Calculated properties

When Ca2Os3B5 [C2] is calculated with r2SCAN, the cell volume per atom is 14.0 A^3/atom. In the lab, it shows a volume of 14.06 Å³/atom (diffraction).
When Bi15Mg32TaO72 [P3] is calculated with r2SCAN, the enthalpy of formation is -2.10 eV/atom.